Task: estimate the HSE06 result for AlW$_2$C$_2$ in Immm, No. 71.
Answer: V/N 11 Å³ per atom

Q: What does HSE06 give for SrYPt$_2$Ga$_2$ in P$\bar{3}$m1, No. 164?
A: The incompressibility is 79 GPa.

Task: estimate the vdW-DF3-opt2 result for MgCdO$_2$ in R3m, No. 160.
Answer: electron effective mass m* 0.19 m₀

Task: estimate the HISS result for RbCu$_2$VS$_4$ in Ama2, No. 40.
Answer: computed smallest valence-to-conduction band gap at the same k-point 2.658 eV
In the lab, it shows a band gap of 1.45 eV (optical measurement).

Task: estimate the PBEsol result for Al$_4$ZrTiO$_{10}$ in Amm2, No. 38.
Answer: polycrystalline shear wave velocity 4.703 km s⁻¹ and elastic Debye temperature θ$_D$ 710.2 K

Task: estimate the MACE-MPA-0 (machine-learned potential) result for Co$_4$SiGe in Imma, No. 74.
Answer: E$_{form}$ -0.2 eV per atom

Q: What does MACE-MPA-0 (machine-learned potential) give for NbIr$_2$Pt in P4/mmm, No. 123?
A: The maximum zone-centre vibrational frequency of the computational cell is 191.5 cm-1 and the formation energy referenced to the Pm$\bar{3}$m phases of NbIr$_3$ and NbPt$_3$ is -7.247 meV per atom.

Q: What does PBEsol give for Fe2CuAl3 in P4/mmm (-0.75% uniaxial strain along [110])?
A: The mean density of states in a window of roughly ±0.2 eV centred on E$_F$ is 0.801 states/eV per atom, the spin polarization near E$_F$ is -24.60 %, the highest spin moment of any atom is 0.186 μB, the energy difference ΔE with respect to the unstrained lattice is 0.612 meV per atom and the uniaxial tensile stress (negative in compression) is -2.063 GPa.

Task: estimate the PBEsol result for Si$_2$CGe in Fmm2, No. 42 (uniaxially strained by -1.6% along [001]).
Answer: V/N 16 Å³ per atom

Q: What does PBEsol give for GaAl$_5$P$_6$ in P$\bar{4}$m2, No. 115?
A: The V/N is 20 Å³ per atom.

Q: What does HSE06 give for Sc$_3$In$_2$Al$_2$N$_7$ in R$\bar{3}$m, No. 166 (-2% (0001) biaxial strain)?
A: The unit-cell edge length a is 3.057 angstrom, the cell parameter along the c axis is 54.02 angstrom, the density is 5.886 g cm⁻³, the mean nearest-neighbour distance is 2.162 angstrom, the shortest bond length from In to its first coordination sphere is 2.247 angstrom and the distance from In to its farthest first-shell neighbor is 2.273 angstrom.

Q: What does PBEsol give for Ge$_4$S$_3$Te in C2/m, No. 12?
A: The wavenumber of the lowest-lying optical phonon at the Brillouin zone centre (negative if imaginary) is -113.0 cm-1.